DFT results

compound & symmetry & functional & result & measured \\
\hline
orthorhombic perovskite SrHfO₃ & Pnma & r2SCANh & lattice parameter a 5.787 angstrom; b-axis lattice constant 8.153 angstrom; c 5.758 angstrom & a = 4.069 Å (perovskite, on the paper's own axes) \\
CeCo₃B₂ & P6/mmm & BEEF-vdW & lattice parameter a 5.064 angstrom; c 3.024 angstrom & a = 5.061, c = 3.038 Å (diffraction) \\